We ran r2SCAN+U on Mg7MnV2O10 (C2/m) and found that its volume is 10 Å³ per atom.
In the lab, As2K2Ni (Cmcm) shows a volume of 26.32 Å³/atom (diffraction). We ran DFT (r2SCAN) on As2K2Ni (Cmcm, No. 63) and found that its volume is 26 Å³ per atom.
When F6NiPd2 (Pbca, No. 61) is calculated with r2SCAN+U, the volume is 12 Å³ per atom.
We ran r2SCAN+rVV10 on F6S2Sb (P2_1/c, No. 14) and found that its volume is 15 Å³ per atom.